Simulation summary

## PdGaAl4 in I4_1/amd, tetragonal
r2SCAN results
mean net atomic charge of Pd from Bader analysis: -3.82 e
mean net atomic charge of Ga from Bader analysis: -2.56 e
mean net atomic charge of Al from Bader analysis: 1.59 e

## Ru2Rh in Cmcm, orthorhombic
r2SCAN results
E_form: 0.00 eV/atom

## Cs3La2PuSe6 in C2/m
r2SCAN+rVV10 results
hull distance: 3 meV/atom
cohesive energy of the solid: 4.56 eV/atom
density: 5.50 g/cc
spin-orbit-corrected formation energy per atom: -1.998 eV/atom

## Hf2MnIr in Fm-3m
r2SCAN results
E_form: -0.61 eV/atom

## Li2Tl2NiF6 in R-3m, rhombohedral
r2SCAN+U results
Neel temperature: 0.67 K
mean-field ordering temperature: 1.1 K
Weiss temperature θW: -2.1 K
energy span of the magnon dispersion: 0.42 meV
fastest spin-wave speed: 0.34 km/s
magnon velocity (minimum): 0.07 km/s

## KLi2AsS4 in I-42m, tetragonal
r2SCAN results
centroid of the occupied S 3p PDOS (E_VBM = 0): -1.61 eV

## Mn2TiAl in P4/mmm, tetragonal
r2SCAN results
reflection dip wavelength λ_dip: 560 nm
R at the reflectance dip: 47 %

## BaCo2(AsO4)2 in P-1, triclinic
r2SCAN+U results
electron effective mass in a direction tilted 2 degrees from the c axis: 0.41 m_0
electron effective mass m* along a direction tilted 16° from the reciprocal axis b*: 0.45 m_0
electron effective mass at 18° from the a axis: 0.51 m_0

## Na2PbGeBr6 in R3, rhombohedral
r2SCAN+rVV10 results
6s-projected electron count per Pb site in the occupied bands: 2.0
centroid of the occupied Pb 6s PDOS (E_VBM = 0): -7.12 eV
6p-projected electron count per Pb site in the occupied bands: 1.4
4s-projected electron count per Ge site in the occupied bands: 2.0
centroid of the occupied Ge 4s PDOS (E_VBM = 0): -6.41 eV
4p-projected electron count per Ge site in the occupied bands: 1.6

## Y2NiPdC in P4/mmm, tetragonal
r2SCAN results
unscreened free-electron (Drude) plasma energy: 3.93 eV
lowest principal unscreened plasma frequency: 3.32 eV
position of the lowest plasmon resonance: 10.01 eV
negative of the ratio of the real to the imaginary part of the permittivity at 633 nm: 0.04
solar-weighted absorptance of an optically thick sample: 48 %
visible transmittance T_vis at a film thickness of 10 nm: 33 %

## CuSbBO5 in C2/c
r2SCAN results
electron density-of-states effective mass: 9.7 m_0
effective density of states at the conduction band edge at 300 K: 7.6e+20 cm⁻³
energy separation to the next conduction band of the same spin: 2.58 eV
hole effective mass: 9.0 m_0
DOS effective mass m*_DOS (holes): 9.0 m_0
effective density of states in the valence band at 300 K: 6.8e+20 cm⁻³

## Y2FeCoSi4 in Amm2, orthorhombic
r2SCAN results
average Bader volume of Y: 14.8 Å^3
average Bader volume of Fe: 14.7 Å^3
average Bader volume of Co: 14.9 Å^3
average Bader volume of Si: 18.0 Å^3

## Ba3Rh4Zn2 in C2/m, monoclinic
r2SCAN results
imaginary part of the interband dielectric function at 0.5 eV: 47
imaginary part of the interband dielectric function at 0.75 eV: 27
imaginary part of the interband dielectric function at 1 eV: 23
imaginary part of the interband dielectric function at 1.25 eV: 27
imaginary part of the interband dielectric function at 1.5 eV: 25
imaginary part of the interband dielectric function at 2 eV: 17

## Cu3Ga in I4/mmm, tetragonal
r2SCAN results
shortest Cu–Cu distance: 2.58 Å
Cu–Ga nearest-neighbor distance: 2.58 Å

## Ca2Cu4SnAs3 in P-4m2, tetragonal
r2SCAN results
average interband ε₂ between 800 and 2500 nm: 20

## Y5RuZn4 in P4/mmm, tetragonal
r2SCAN results
plasma energy ħω_p: 3.89 eV
rms electron group velocity at EF: 4.18 ×10⁵ m/s
ρ·λ: 14.5 ×10⁻¹⁶ Ω m²
smallest intraband plasma frequency: 3.57 eV
ħω_p (max): 4.03 eV
product of resistivity and electron mean free path along the most favourable axis: 13.6 ×10⁻¹⁶ Ω m²

## ScHfAg2Sn2 in P3m1
r2SCAN results
C11: 170 GPa
C12: 88.1 GPa
C13: 58.0 GPa
C33: 115 GPa
C44: 48.3 GPa
C14: 1.8 GPa

## Mo2SbSe2 in P21/m
r2SCAN results
absorption cross section per particle volume (C_abs/V) for a small sphere immersed in water, 400 to 700 nm: 7.0 μm²/μm³
absorption cross section per particle volume (C_abs/V) for a small sphere immersed in water, 700 to 1350 nm: 3.9 μm²/μm³

## C14H13ClHgN4O3 in Cc, monoclinic
r2SCAN+rVV10 results
Hg–Cl nearest-neighbor distance: 2.29 Å

## LiCu3S2 in Ibam, orthorhombic
r2SCAN results
volume: 17.8 Å³/atom

## Bi2InSe4 in R-3m, rhombohedral
r2SCAN+rVV10 results
abs(CQ) for In: 10.9 MHz
highest pure quadrupole resonance frequency of indium: 1.82 MHz

## TaAuZn2 in P4/mmm
r2SCAN results
reflectivity at 450 nm: 48 %
reflectivity at 550 nm: 52 %
reflectivity at 633 nm: 61 %
reflectivity at 650 nm: 62 %

## ZrTiO4 in C2/m, monoclinic
r2SCAN results
bulk modulus B: 176 GPa
lab value: ZrTiO4 (columbite-type (alpha-PbO2), disordered cations, Pbcn): bulk modulus 144 GPa (ceramic, 300 K, high-pressure x-ray diffraction)

## BaMgRhGa2 in P4/mmm, tetragonal
r2SCAN results
5p-projected electron count per Ba site in the occupied bands: 5.9
barycentre of the filled part of the Ba 5p band referenced to the Fermi energy: -14.05 eV
4d-projected electron count per Rh site in the occupied bands: 8.5
barycentre of the filled part of the Rh 4d band referenced to the Fermi energy: -3.16 eV
4s-projected electron count per Ga site in the occupied bands: 1.4
barycentre of the filled part of the Ga 4s band referenced to the Fermi energy: -6.37 eV

## Np3S5 in Pnma, orthorhombic
r2SCAN results
electron effective mass m*: 8.40 m_0

## SrCaAg2Bi2 in P-3m1
r2SCAN+rVV10 results
average Bader volume of Sr: 21.1 Å^3
average Bader volume of Ca: 14.9 Å^3
average Bader volume of Ag: 26.0 Å^3
average Bader volume of Bi: 39.8 Å^3

## Ag2Mg2AsO6 in C2/m, monoclinic
r2SCAN results
plasma energy ħω_p: 1.34 eV
rms electron group velocity at EF: 1.97 ×10⁵ m/s
ρ·λ: 57.5 ×10⁻¹⁶ Ω m²
smallest intraband plasma frequency: 0.96 eV
ħω_p (max): 1.77 eV
product of resistivity and electron mean free path along the most favourable axis: 35.9 ×10⁻¹⁶ Ω m²

## DyWB4 in Pbam
r2SCAN results
electron effective mass m*: 0.50 m_0

## Ti6SiSb2 in P-62m, hexagonal
r2SCAN results
Vzz at the Si nucleus: -2.40 ×10²¹ V/m²
ηQ(Si): 0.00
Vzz at the Sb nucleus: 4.27 ×10²¹ V/m²
ηQ(Sb): 0.00
abs(CQ) for Sb: 56.0 MHz
highest pure quadrupole resonance frequency of antimony: 16.8 MHz

## TiW2AlC2 in P6_3/mmc, hexagonal
r2SCAN results
volume: 12.1 Å³/atom

## Li5Br4Cl in P3m1, trigonal
r2SCAN results
4p-projected electron count per Br site in the occupied bands: 5.8
centroid of the occupied Br 4p PDOS (E_VBM = 0): -1.02 eV
3p-projected electron count per Cl site in the occupied bands: 5.8
centroid of the occupied Cl 3p PDOS (E_VBM = 0): -1.69 eV

## Ba2Cu6P5 in I4/mmm, tetragonal
r2SCAN results
imaginary part of the interband dielectric function at 0.5 eV: 46
imaginary part of the interband dielectric function at 0.75 eV: 23
imaginary part of the interband dielectric function at 1 eV: 16
imaginary part of the interband dielectric function at 1.25 eV: 13
imaginary part of the interband dielectric function at 1.5 eV: 6.8
imaginary part of the interband dielectric function at 2 eV: 5.6